Calculated properties

## Tl$_{2}$TiO$_{3}$(1 0 1) (Pnma)
DFT (r2SCAN) results
remark: on (101), next to O and Tl
r²SCAN co-adsorption energy of adjacent H$_{2}$ fragments: 0.74 eV

## WRu$_{3}$ (P6$_{3}$/mmc)
DFT (r2SCAN) results
B$_{0}$: 334 GPa

## Cd$_{4}$ZnS$_{5}$ (R3m)
a search for surface states (r2SCAN+rVV10) results
calculated extent of unoccupied surface states into the band gap: 0.00 eV
calculated energy by which filled surface states extend into the bandgap: 0.00 eV
calculated total extent of surface states into the band gap: 0.00 eV

## Y$_{5}$AgTe$_{4}$ (I4/m)
r2SCAN+rVV10 results
shear elastic modulus: 34 GPa
elastic modulus: 86 GPa

## Ca$_{24}$CuMg$_{7}$O$_{32}$ (Fmmm)
r2SCAN0 results
calculated bandgap: 4.47 eV

## MgBe$_{2}$Te$_{3}$ (Cc)
G0W0 with spin-orbit coupling results
calculated bandgap: 3.09 eV

## Fe13Ge2 (P-1)
DFT (r2SCAN) results
maximum local magnetic moment: 2.81 μ_B
saturation magnetization: 2.17 T
modulus of the electron spin polarization P(E$_{F}$): 32 %
energy of the lowest non-ferromagnetic order relative to the ferromagnetic state: 77 meV per magnetic atom

## PrMoO$_{4}$ (C2/c)
DFT (r2SCAN) results
volume per atom: 13.5 Å^3/atom

## Ba$_{7}$YAl$_{16}$O$_{32}$ (P1)
r2SCAN0 results
remark: the magnetic order is undecided
maximum local magnetic moment: 0.17 μ_B
saturation magnetization: 0.01 T

## CdSbO$_{2}$F (P2$_{1}$/c)
r2SCAN+rVV10 results
E$_{f}$: -1.72 eV atom⁻¹

## orthorhombic Lu$_{2}$Mo$_{3}$O$_{12}$
DFT (r2SCAN) results
B$_{0}$: 31 GPa

## Sb$_{2}$SiTe$_{4}$ (R$\bar{3}$m)
rev-vdW-DF2 results
volume per atom: 30.4 Å^3/atom

## Sr$_{2}$HfS$_{4}$ (Pbca)
hybrid DFT (HSE06) results
calculated bandgap: 2.46 eV

## Ba3SrTa2O9 (P63/mmc)
DFT (r2SCAN) results
net magnetic moment μ: 0.00 μB per atom

## Ga$_{2}$Te$_{3}$ (Cc)
hybrid DFT (HSE06) results
calculated minimum direct energy gap: 1.51 eV

## Hf$_{12}$ZrN$_{7}$ (R$\bar{3}$)
DFT (PBEsol) results
E$_{f}$: -1.33 eV atom⁻¹

## Mg$_{26}$SiSe$_{27}$ (Fm$\bar{3}$m)
DFT (r2SCAN) results
net magnetic moment μ: 0.00 μB per atom

## LuAlO$_{3}$ perovskite
r2SCAN+rVV10 results
volume per atom: 9.9 Å^3/atom

## GdGaO3 (Pnma), (121) surface
DFT (r2SCAN) results
E$_{vac}$ − E$_{VBM}$: 6.50 eV

## Sc3Se (Pnma), (111) surface
DFT (r2SCAN) results
surface energy σ: 1.19 J/m2

## LiCa2Pd3 (R-3m), (0001) surface
DFT (r2SCAN) results
surface energy σ: 0.97 J/m2

## CdZnSeS (R3m)
HSE06+D3 results
calculated bandgap: 2.29 eV
measured: Cd0.5Zn0.5S0.5Se0.5 (wurtzite, P63mc): band gap = 2.43 eV (film, 300 K, optical transmission)

## Sc$_{3}$SeS$_{2}$ (Immm)
r2SCAN+rVV10 results
volume per atom: 18.4 Å^3/atom

## Gd$_{6}$WO$_{12}$ (R$\bar{3}$)
r2SCAN+rVV10 results
E$_{f}$: -3.58 eV atom⁻¹
measured: Gd6WO12 (phase not stated): formation enthalpy = -6410.3 kJ/mol (298 K)

## InSb$_{3}$F$_{18}$ (P$\bar{3}$c1)
hybrid DFT (HSE06) results
calculated bandgap: 6.16 eV

## TlBi3O4Cl2 (P4/mmm)
r2SCAN+rVV10 results
calculated bandgap: 1.34 eV

## CdZnTe$_{2}$ (I$\bar{4}$2d)
r2SCANh results
net magnetic moment μ: 0.00 μB per atom

## Rb-microcline (RbAlSi$_{3}$O$_{8}$), (0 0 1) slab
band alignment in G0W0 (on r2SCAN's bands) results
quasiparticle ionisation energy (IE) from G_0W_0: 9.37 eV
electron affinity from one-shot GW: 0.70 eV

## Pb24Ti7GeO40 (P1)
r2SCANh results
volume per atom: 17.9 Å^3/atom

## Sc$_{5}$Ge$_{3}$ (P6$_{3}$/mcm), face: (0 0 1)
DFT (r2SCAN) results
surface energy of the most stable (001) termination: 1.27 J/m2

## Sc$_{3}$TaN$_{4}$ (Cmmm)
r2SCAN+rVV10 results
volume per atom: 10.9 Å^3/atom

## Sb8Se9S3 (P-1), interstitial Al
a hydrogen-like model (on r2SCAN+rVV10's band mass) results
remark: a hydrogen-like estimate
depth of the defect donor level below the conduction band edge (DD-RSH-CAM functional): 0.00 eV